{"formula": "Co₅Ni", "sg": "#164", "xc": "r²SCAN", "ΔHf [eV/atom]": 0.01}
{"formula": "ordered Sr₀.₂Ca₀.₈O", "sg": "#71", "xc": "HSE", "ΔHf [eV/atom]": -2.93}
{"formula": "EuIr₄B₄", "sg": "#86", "xc": "r²SCAN", "ΔHf [eV/atom]": -0.58}
{"formula": "ZrGeTe", "sg": "#129", "xc": "optB86b-vdW", "ΔHf [eV/atom]": -0.84}
{"formula": "Mn₂Be₄C₃", "sg": "#164", "xc": "r2SCAN+rVV10", "ΔHf [eV/atom]": -0.13}
{"formula": "K₂Bi₃Te₆", "sg": "#12", "xc": "r²SCAN", "ΔHf [eV/atom]": -0.53}
{"formula": "Zr₂AsTe₂", "sg": "#164", "xc": "r2SCAN+rVV10", "ΔHf [eV/atom]": -1.19}
{"formula": "Li5AsF2", "sg": "P4/nmm", "xc": "r²SCAN", "ΔHf [eV/atom]": -1.92}
{"formula": "V₆CoRh", "sg": "#200", "xc": "r²SCAN", "ΔHf [eV/atom]": -0.25}
{"formula": "Pr₂OSe₂", "sg": "#14", "xc": "r²SCAN", "ΔHf [eV/atom]": -2.73}
{"formula": "MgFeF₆", "sg": "#12", "xc": "r2SCAN+U", "ΔHf [eV/atom]": -2.68}
{"formula": "MgThO₃", "sg": "#161", "xc": "r²SCAN", "ΔHf [eV/atom]": -3.54}
{"formula": "SrV₂Sb₂", "sg": "#139", "xc": "r²SCAN", "ΔHf [eV/atom]": -0.49}
{"formula": "EuSiN₂", "sg": "#14", "xc": "r²SCAN", "ΔHf [eV/atom]": -1.38}
{"formula": "Sr3Zn5", "sg": "Fdd2", "xc": "r²SCAN", "ΔHf [eV/atom]": -0.17}
{"formula": "CsCuHgSe₂", "sg": "#119", "xc": "r2SCAN+rVV10", "ΔHf [eV/atom]": -0.59}
{"formula": "Sc₇Cu₂Te₂", "sg": "#44", "xc": "r²SCAN", "ΔHf [eV/atom]": -0.59}
{"formula": "MnNbCl₆", "sg": "#148", "xc": "r2SCAN+U+rVV10", "ΔHf [eV/atom]": -1.50}
{"formula": "Fr3AuSn4", "sg": "P-4m2", "xc": "r²SCAN", "ΔHf [eV/atom]": -0.33}
{"formula": "PbO₂", "sg": "#150", "xc": "GGA-PBE", "ΔHf [eV/atom]": -0.65, "expt.": "PbO2 (β, tetragonal, P42/mnm): formation enthalpy -0.9556 eV/atom (298 K)"}
{"formula": "NO₃I", "sg": "#4", "xc": "r2SCAN+D4", "ΔHf [eV/atom]": -0.13}
{"formula": "LiLa2HO3", "sg": "Immm", "xc": "r²SCAN", "ΔHf [eV/atom]": -2.79}
{"formula": "CrHfF₆", "sg": "#139", "xc": "r2SCAN+U", "ΔHf [eV/atom]": -3.54}
{"formula": "LaMnO₃", "sg": "#62", "xc": "r2SCAN+U", "ΔHf [eV/atom]": -3.01, "expt.": "formation enthalpy -1425 kJ/mol (298.15 K, experimental standard enthalpy)"}